Calculated properties

RuCu<sub>3</sub>Al [I4mm] by SCAN+rVV10 => theoretical E<sub>g</sub> 0.0 eV
Hf<sub>5</sub>C<sub>4</sub>Se [R-3m] by HSE => theoretical E<sub>g</sub> 0.0 eV
α-CO by HSE => theoretical E<sub>g</sub> 7.9 eV
Ruddlesden–Popper Sr<sub>3</sub>V<sub>2</sub>O<sub>7</sub>, +1.2% uniaxial strain parallel to [100] by PBEsol+DMFT => theoretical E<sub>g</sub> 0.0 eV
PbSb [R3m] by optB88-vdW => theoretical E<sub>g</sub> 0.0 eV; vs measured: PbSb (phase not stated): band gap = 0 eV (a metal, no gap)
Hf<sub>2</sub>Ni<sub>2</sub>Au [P4/mbm], -3% (100) biaxial strain by SG4 => theoretical E<sub>g</sub> 0.0 eV
rock-salt CdS, +3.6% (111) biaxial strain by HSE => theoretical E<sub>g</sub> 1.1 eV; vs measured: unstrained CdS (wurtzite, P63mc): band gap = 2.53 eV (300 K)
HgCr<sub>2</sub>O<sub>4</sub> [I4<sub>1</sub>/amd], -3% (100) biaxial strain by HLE17 => theoretical E<sub>g</sub> 1.9 eV
InGa<sub>4</sub>Sb<sub>5</sub> [Imm2], with the lattice vectors of InAl<sub>4</sub>Sb<sub>5</sub> by GW (G0W0 from r2SCAN) => theoretical E<sub>g</sub> 0.6 eV
In<sub>2</sub>C<sub>3</sub>P<sub>6</sub> [Cmmm] by HSE12s => theoretical E<sub>g</sub> 0.0 eV
In<sub>4</sub>GeSb<sub>2</sub>Se [I-42m] by TPSS => theoretical E<sub>g</sub> 0.0 eV
RhCu<sub>5</sub> [P4/mmm] by TM => theoretical E<sub>g</sub> 0.0 eV
RbKOsO<sub>2</sub>F<sub>4</sub> [Cm], under 4 GPa pressure by GLLB-SC => theoretical E<sub>g</sub> 2.7 eV
V<sub>2</sub>Pt<sub>3</sub>Zn [P4/mmm], (110)-plane biaxial strain: +1.6%, cell clamped out of plane by WC => theoretical E<sub>g</sub> 0.0 eV
VTe [Cmcm], +1% (001) biaxial strain by HSE => theoretical E<sub>g</sub> 0.3 eV
tetragonal SrTiO<sub>3</sub>, -3% (001) biaxial strain by DFT-LDA => theoretical E<sub>g</sub> 2.1 eV; vs measured: unstrained SrTiO3 (perovskite, I4/mcm): band gap = 3.26 eV (single crystal, 3 K, optical absorption)
Nb<sub>6</sub>AlGa [Pm-3], with the lattice vectors of Nb<sub>6</sub>AlSn by mBEEF => theoretical E<sub>g</sub> 0.0 eV
GeTiSe<sub>3</sub> [R-3], under 1.5 GPa pressure by r2SCAN+D3(BJ) => theoretical E<sub>g</sub> 0.0 eV
RuSi [Pmmn] by LAK => theoretical E<sub>g</sub> 0.0 eV; vs measured: RuSi (P213): band gap = 0.26 eV (electrical transport)
YZrTiNi<sub>9</sub> [R3m], -1% (0001) biaxial strain by HSE => theoretical E<sub>g</sub> 0.0 eV
Rb<sub>2</sub>I<sub>3</sub>BrF<sub>2</sub> [I4mm] by HSE => theoretical E<sub>g</sub> 2.3 eV
NiGa<sub>2</sub>S<sub>4</sub> [C2/m], (001)-plane biaxial strain: -4.5%, cell clamped out of plane by PBEsol+DMFT => theoretical E<sub>g</sub> 0.0 eV; vs measured: unstrained NiGa2S4 (P-3m1): band gap = 1.6 eV (0 K, indirect absorption edge against temperature)
RbPbCl3 [R-3], +1.6% biaxial strain in the (11-20) plane by r²SCAN => theoretical E<sub>g</sub> 4.1 eV
Ga<sub>5</sub>InN<sub>6</sub> [P2/m], with the lattice vectors of Sc<sub>5</sub>InN<sub>6</sub> by HSEsol (remark: doubtful: a control may not isolate what it is meant to, or may not be quite as described) => theoretical E<sub>g</sub> 0.9 eV
Mg<sub>2</sub>As<sub>2</sub>O<sub>7</sub> [P-1] by HSE => theoretical E<sub>g</sub> 5.3 eV
tetragonal PbTiO3 [P4mm], +1.5% shear strain between [110] and [001] by HSE => theoretical E<sub>g</sub> 3.2 eV
GaIn<sub>3</sub>AlN<sub>5</sub> [Imm2] by DFT-LDA => theoretical E<sub>g</sub> 0.4 eV
Nb3Mo3PbGe [R3], +1% uniaxial strain along [0001] by HSEsol+SOC => theoretical E<sub>g</sub> 0.0 eV
La<sub>2</sub>Se<sub>2</sub>HF [P-6m2] by HSE => theoretical E<sub>g</sub> 2.6 eV
CuHg<sub>2</sub>AlSe<sub>4</sub> [Cm], -1% uniaxial strain parallel to [001] by HSE => theoretical E<sub>g</sub> 0.6 eV
cubic pyrochlore Ca<sub>2</sub>Ta<sub>2</sub>O<sub>7</sub>, -1.6% uniaxial strain parallel to [111] by v2-sregTM => theoretical E<sub>g</sub> 2.6 eV
Y<sub>2</sub>ScBN<sub>4</sub> [Pmmm] by vdW-DF-C09 => theoretical E<sub>g</sub> 0.0 eV